Computed values

## HgZn4Te5(1 0 0) slab [I-4m2], 6.5 Å film
HSEsol results
electron affinity: 3.5 eV

## CoSbS3 [C2/m], sheet, 1 layer
LDA results
electron affinity: 5.1 eV

## Mg3HfTi2N6(0 1 0) slab [C2/m], 13.8 Å film
HSEsol results
electron affinity: 3.4 eV

## Mg2Cd2ZnS5(1 0 0) slab [Imm2], 6.0 Å film
HSE06 results
electron affinity: 3.4 eV

## InGa4Sb5(1 0 0) slab [Imm2], 8.8 Å film
PBEsol results
electron affinity: 4.0 eV

## LuHOSe [P21/m], (100) surface, 15.2 Å film
optPBE-vdW results
electron affinity: 3.0 eV

## Ag2CdSiS3Se(0 1 0) slab [Cm], 15.7 Å film
HISS+SOC results
electron affinity: 4.2 eV

## Mg2Zn3Se5(1 0 0) slab [I-4m2], 4.1 Å film
PBEsol results
electron affinity: 3.5 eV

## Sr2HgAsSb(1 1 0) slab [Cmc21], 8.8 Å film
HSEsol results
electron affinity: 2.1 eV

## KNaC2(0 1 0) slab [Pnma], 8.2 Å film
LDA results
electron affinity: 1.4 eV

## Mg2ZnTe3(0 1 0) slab [Cc], 20.1 Å film
LDA results
electron affinity: 4.0 eV

## SrPb2Te3 [P-3m1], (11-20) surface, 9.2 Å film
HSE06 results
electron affinity: 2.9 eV

## Cd2Zn3S2Te3 [R3m], (11-20) surface, 4.2 Å film
HISS results
electron affinity: 3.0 eV

## InAs(0 0 1) slab [P42/mnm], 4.3 Å film
WC results
electron affinity: 3.7 eV
lab value: InAs (F-43m): electron affinity = 4.9 eV

## Al2BP3, (100) slab, about 7 Å thick (on the ordered crystal's own axes)
PBEsol results
electron affinity: 4.8 eV

## AgSbS2(1 0 0) slab [Pnma], 6.2 Å film
optPBE-vdW results
electron affinity: 5.3 eV

## Mg2ZnO3(0 1 0) slab [Cmmm], 19.1 Å film
HSE06 results
electron affinity: 2.0 eV

## Sn2PtS4Se2 [Cm], 2D sheet, 2 layers
rev-vdW-DF2 results
remark: doubtful
electron affinity: 5.3 eV

## Ba3Lu2O6(1 0 1) slab [I4/mmm], 4.2 Å film
r2SCAN+rVV10 results
electron affinity: 1.3 eV

## WSTe [Imm2], 2D sheet, 1 layer
TASK results
electron affinity: 3.4 eV

## SrCa2Te3 [Immm], (001) surface, 6.8 Å film
vdW-DF3-opt2 results
electron affinity: 3.5 eV

## perovskite NaCoF3(0 0 1) slab, 10.7 Å film
PBEsol results
remark: not the ground state
electron affinity: 4.4 eV

## HfS2, Te substitutional on S in a sheet, 1 in 24
r²SCAN results
electron affinity: 5.0 eV

## SiAs, 2D sheet
PBEsol results
electron affinity: 3.8 eV

## SrCuAs, (11-20) slab, about 8 Å thick (on the ordered crystal's own axes)
LDA results
electron affinity: 3.3 eV

## SnO2(0 0 1) slab [Fd-3m], 6.7 Å film
r²SCAN results
electron affinity: 4.9 eV
lab value: SnO2 (P42/mnm): electron affinity = 4.8 eV

## Ag2InGaSe2Te2(1 0 0) slab [C2], 12.5 Å film
r2SCAN+D4 results
electron affinity: 5.0 eV

## SrVO3(0 1 0) slab [P21/m], 7.9 Å film
LDA results
electron affinity: 2.5 eV

## MgHgS2 [Pna21], (010) surface, 12.2 Å film
HSE12s results
electron affinity: 4.0 eV

## NaCdAs [Pnma], (001) surface, 8.0 Å film
MVS results
electron affinity: 2.4 eV

## Sn2Se3(0001) slab [R-3c], 13.0 Å film
r²SCAN results
electron affinity: 4.7 eV

## InGa3N2As2(11-20) slab [R3m], 7.2 Å film
HSE06 results
electron affinity: 4.1 eV